{"compound": "hexagonal ScVB4", "space_group": "P6/mmm", "method": "DFT (r2SCAN)", "lattice constant a [Å]": 3.030, "lattice parameter c [Å]": 6.616, "crystallographic density Dx [g/cm3]": 4.392, "average distance from each atom to its closest neighbor [Å]": 1.970, "shortest interatomic contact [Å]": 1.750}
{"compound": "trigonal In2BAs3", "space_group": "P3m1", "system": "Cd-on-In substitution (site 4 of 4), substituted fraction x = 1/16", "method": "DFT (LDA)", "remark": "doubtful: it includes the strain energy of another functional's geometry", "substitutional energy [eV]": 0.37}
{"compound": "Cs2AgNbS4", "space_group": "P-1", "system": "Pb substituting for Ag, 1 in 4", "method": "DFT (r2SCAN)", "total spin magnetic moment of the cell [μ_B]": 1, "largest local spin magnetic moment μ_spin [μ_B]": 0.254}
{"compound": "orthorhombic TiCoP", "space_group": "Pnma", "system": "(010) face, 3.5-Å-thick slab", "method": "HSEsol", "density of electronic states g(E) within roughly 0.2 eV on either side of the Fermi level [states/eV per atom]": 0.618}
{"compound": "Au7InSn2Sb2", "space_group": "Fmmm", "system": "Ga substituting for Au (6-fold site), 1 in 14", "method": "DFT (r2SCAN)", "lattice constant a [Å]": 5.850, "b-axis length [Å]": 5.839, "lattice parameter c [Å]": 32.44, "average distance from the dopant site to its 6 nearest neighbors [Å]": 2.858, "change in cell volume per atom [%]": -0.028}
{"compound": "melilite-type Sr2ZnGe2OS6", "method": "DFT (PBEsol)", "elastic tensor component C44 [GPa]": 21.99, "polycrystalline Poisson's ratio ν (Hill average)": 0.286, "polycrystalline longitudinal sound velocity [km s⁻¹]": 4.711, "aggregate shear-wave velocity VS [km s⁻¹]": 2.577, "Debye characteristic temperature from elastic data [K]": 303.3}
{"compound": "rhombohedral MgTi3Co4", "space_group": "R-3m", "system": "Ni-on-Co substitution (next to 6 Co, 1 Mg and 7 Ti), substituted fraction x = 1/16", "method": "MACE-MPA-0 (machine-learned potential)", "substitutional energy [eV]": 0.02}
{"compound": "orthorhombic ordered Hf0.7Zr0.3", "space_group": "Immm", "system": "(100) face, 9.6-Å-thick slab", "method": "HSEsol", "density of electronic states g(E) within roughly 0.2 eV on either side of the Fermi level [states/eV per atom]": 0.933}
{"compound": "monoclinic ZnN6", "space_group": "C2", "system": "neutral N vacancy defect (site 8 of 8), 42-atom cell, Zn-rich growth conditions", "method": "hybrid DFT (HSE06)", "defect formation enthalpy ΔHf [eV]": 0.32}
{"compound": "monoclinic Rh15Ir2Pt19", "space_group": "Cm", "system": "dopants on nearby sites", "method": "PET-OMat-S (machine-learned potential)", "pair binding energy (negative = bound) [eV]": -0.096}
{"compound": "monoclinic Ge2N2O", "space_group": "Cm", "system": "Ag-on-Ge substitution, substituted fraction x = 1/12", "method": "DFT (LDA)", "calculated largest Eg near the Fermi energy [eV]": 1.860, "calculated energy separation between the highest filled and lowest empty states [eV]": 0.210}
{"compound": "tetragonal ordered Mg0.25Cd0.25Zn0.5S", "space_group": "I-42m", "system": "Cu-on-Zn substitution, substituted fraction x = 1/8", "method": "r2SCAN+D3(BJ)-ATM", "total spin magnetic moment of the cell [μ_B]": 1, "largest local spin magnetic moment μ_spin [μ_B]": 0.386}
{"compound": "Ni2PtAgCu4", "space_group": "Pmm2", "method": "EAM (force field)", "average volume per atom [A^3/atom]": 12.5}
{"compound": "triclinic ordered In0.625Ga0.375Te0.25Se0.75", "space_group": "P1", "system": "Bi-on-Se substitution (site 3 of 6), substituted fraction x = 1/12", "method": "r2SCAN+D4", "substitutional energy [eV]": 2.19}
{"compound": "1T-VS2", "method": "r2SCAN+D3(BJ)", "lattice constant a [Å]": 3.248, "lattice parameter c [Å]": 5.701, "experiment": "a = 3.231, c = 5.709 Å (powder, 5 K, synchrotron X-ray diffraction)"}
{"compound": "orthorhombic Mn2CoAl2B2", "space_group": "Cmmm", "system": "(100) face, 7.1-Å-thick slab", "method": "hybrid DFT (HSE06)", "net magnetic moment μ [μB per atom]": 1.05}